First-principles data

crystal	space group	system	theory	remark	result	observed
SrAlSnH	P3m1	-	DFT-PBEsol	-	elastic tensor component C33 50.61 GPa; elastic tensor component C44 33.58 GPa; Hill-averaged Poisson ratio 0.195; polycrystalline longitudinal elastic wave velocity vl 4.439 km s⁻¹; vt (polycrystal) 2.732 km s⁻¹; Debye characteristic temperature from elastic data 323.0 K	-
TaPd6In	#123	-	DFT-PBEsol	-	heat of formation -0.55 eV atom⁻¹	-
YbPd2Si2	#139	-	DFT (r2SCAN)	doubtful: the average over energy may be far from the value at the Fermi level itself, and can even change the other way	density of states within about 0.2 eV of the Fermi energy 1.550 states/eV per atom	-
AgSn3	#123	-	WC	-	density of states within about 0.2 eV of the Fermi energy 0.450 states/eV per atom; average electron speed at the Fermi level 10.20 10⁵ m/s	-
RbSrCO3F	P-6m2	-	MS2	-	V/N 16.6 Å3/atom	volume = 16.65 Å³/atom (293 K, diffraction)
Al2NP	#31	+3% biaxial strain in the (001) plane	DFT (r2SCAN)	-	longest Al bond length in the first coordination shell 2.063 angstrom; (001) out-of-plane strain -1.703 %	-
Ca2LaTaO6	R-3	-	hybrid DFT (HSE06)	-	calculated E_gap 5.36 eV	-
CaPb4S5	#71	-	hybrid DFT (HSE06)	-	heat of formation -0.91 eV atom⁻¹	-
TiZr2Al	I4/mmm	-	PBEsol+DMFT	-	maximum PM-phase persistent d-shell moment 0.256 μB; maximum short-time (τ = 0) d-shell moment 1.653 μB; mass enhancement factor 1.100	-
Pb3SrTa2O9	#176	-	SevenNet-0 (machine-learned potential)	-	elastic tensor component C44 19.24 GPa; highest zone-center phonon frequency of the computed cell 744.7 1/cm; Hill-averaged Poisson ratio 0.379; polycrystalline longitudinal elastic wave velocity vl 3.691 km s⁻¹; vt (polycrystal) 1.629 km s⁻¹; Debye characteristic temperature from elastic data 214.8 K	-
ordered Mg0.5Hg0.5S	#115	-1% uniaxial strain along [100]	PBEsol on HSE06 bands+SOC	-	μn (directional avg., T = 300 K) 205.4 cm²/Vs; electron mobility along the stress direction at room temperature 199.0 cm²/Vs; average μe perpendicular to the stress direction at room temperature 208.6 cm²/Vs	-
NaICl2	#194	-	hybrid DFT (HSE06)	-	volumetric mass density 2.766 g/cm^3; mean distance to the closest neighbouring atom 2.639 angstrom; lattice constant a 4.443 angstrom; c-axis lattice parameter 15.51 angstrom; average nearest-neighbor distance at the 6-coordinate Na site 2.885 angstrom	-
Ba4P2ClBr	#10	-	r2SCAN+D3(BJ)-ATM	-	heat of formation -1.96 eV atom⁻¹	-
YAu2Al3	#191	-	r2SCAN+SOC	-	density of states within about 0.2 eV of the Fermi energy 0.248 states/eV per atom	-
Ta4GaSi	#97	-	BEEF-vdW	-	V/N 16.7 Å3/atom	-
Sc7AlN8	Cmmm	-	DFT-PBEsol	-	heat of formation -1.93 eV atom⁻¹	-
AgPt2Si	#12	-	DFT-PBEsol	-	density of states within about 0.2 eV of the Fermi energy 0.308 states/eV per atom; shear modulus (VRH average) 36.67 GPa; Young's modulus (Voigt–Reuss–Hill average) 102.5 GPa; Hill-averaged Poisson ratio 0.397; polycrystalline longitudinal elastic wave velocity vl 3.865 km s⁻¹; vt (polycrystal) 1.596 km s⁻¹	-
Mg2Pd3Sb	#12	-	hybrid DFT (HSE06)	-	calculated E_gap 0.00 eV	-
HfTi2C2	#166	-	optB88-vdW	doubtful: it includes the strain energy of another functional's geometry	heat of formation -0.87 eV atom⁻¹	-
RuOF	#156	-	DFT-PBEsol	-	density of states within about 0.2 eV of the Fermi energy 0.609 states/eV per atom; average electron speed at the Fermi level 1.206 10⁵ m/s; spin polarization near EF 17.73 %; largest local magnetic moment (spin contribution) 0.706 μB	-
NaInI4	#82	-	DFT (r2SCAN)	-	lattice constant a 7.399 angstrom; c-axis lattice parameter 10.94 angstrom; volumetric mass density 3.580 g/cm^3; mean distance to the closest neighbouring atom 2.804 angstrom	-
Cu2N2C2SO	Pm	-	DD-r2SCANH	-	calculated E_gap 4.03 eV	-
chalcostibite CuSbS2	Pnma	+1% uniaxial strain along [001]	DFT-PBEsol	-	energy difference ΔE with respect to the unstrained lattice 0.439 meV/atom; applied uniaxial stress (σ > 0 for tension) 0.697 GPa	-
Hf5Ni3	#123	-	PET-OMat-S (machine-learned potential)	-	heat of formation -0.34 eV atom⁻¹	-